Compound  Symmetry  Case  experiment  Functional  Remark  Calculated bandgap [eV]
tetragonal PdPt<sub>6</sub>Li  P4/mmm  -  -  PW91  -  0.00
wurtzite AlSb  P63mc  -4.5% biaxial strain in the (0001) plane  unstrained AlSb (F-43m): band gap 1.6 eV (300 K)  HSE06@PBE  -  1.21
WZ aluminum arsenide  -  -  AlAs (F-43m): band gap 2.17 eV (298 K)  hybrid DFT (HSE06)  -  2.47
orthorhombic strontium zirconium oxide  Cmcm  -  -  DFT (PBE)  -  3.53
gallium(III) nitride  -  -  band gap 3.5 eV (hexagonal, 0 K)  GW (G₀W₀@PBE)  -  2.80
tetragonal YMgKN<sub>2</sub>  P-4m2  P = 1 GPa  -  HSE06@PBE  -  2.13
trigonal ZrSSe  P-3m1  -  band gap 1.46 eV (single crystal, n-type, approximate)  PBE+D3(BJ)  doubtful: the gap is so narrow that the bands may be crossed or inverted  0.05
InGa3Te4  P3m1  -  -  PBE+D3(BJ)  -  0.19
tetragonal hafnium silicon selenide  P4/nmm  -  -  LDA (VWN)  -  0.00
Li16Sb2N8O  R-3  -  -  HSE06@PBE  -  3.60
trigonal Zn<sub>2</sub>MgO<sub>3</sub>  P3m1  +2.25% biaxial (0001) strain at constant perpendicular cell length  Zn2MgO3 (alloy, P63mc): band gap 3.99 eV (film, optical transmission)  DFT (PBE)  -  1.12
tetragonal ZnNiLa<sub>2</sub>Sb<sub>4</sub>  P-4m2  -  -  revTPSS  -  0.00
monoclinic Li<sub>5</sub>GeP<sub>3</sub>  C2/c  -  -  HSEsol  -  0.00
ordered W<sub>0.5</sub>Mo<sub>0.5</sub>Se<sub>2</sub>  -  two-dimensional (2D) nanosheet, in-plane ε<sub>xx</sub> = ε<sub>yy</sub> = -0.5%  -  DFT (PBEsol)  -  1.53
rutile TiO2  P42/mnm  -  band gap 3.03 eV (rutile, single crystal, at low temperature, 2pxy exciton peak at same energy, photoabsorption)  GW (G₀W₀@PBE)  -  3.06
BaSrTi2O6  P4/mmm  -2.4% uniaxial strain along [110]  Ba0.5Sr0.5TiO3 (alloy, Pm-3m): optical gap 3.2 eV (film, spin-coated at 8000 rpm on Si(100), annealed 850 C, reflectance Tauc plot)  LAK  -  2.27
trigonal zirconium(IV) sulfide  P-3m1  -2.25% biaxial strain parallel to (0001)  unstrained ZrS2 (P-3m1): band gap 1.7 eV  DFT (r2SCAN)  -  0.84
orthorhombic potassium niobium oxide  -  [100] axis strained uniaxially by +2%  -  GW (G₀W₀@LDA)  -  3.48
trigonal GaInAs<sub>2</sub>N<sub>4</sub>  P3m1  -  -  hybrid DFT (HSE06)  -  0.00
rhombohedral AlAuAsI  R3m  +1.6% biaxial strain parallel to (0001)  -  DFT (PBE)  -  0.88
hieratite (potassium silicofluoride)  -  +3% strain along [111], no Poisson relaxation  unstrained K2SiF6 (Fm-3m): optical gap 9.6 eV (powder, 7.3 K, exciton peak in synchrotron VUV luminescence excitation spectrum)  DFT-LDA  -  7.64
YGa3O6  R3  -  -  DFT (r2SCAN)  -  3.30
Mg2Cd2SiGeO8  Imm2  -  -  HSE06@PBE  -  3.44
tetragonal tantalum tetratelluride  P4/mcc  -  band gap 0 eV (metallic, no gap)  DFT (PBEsol)  -  0.00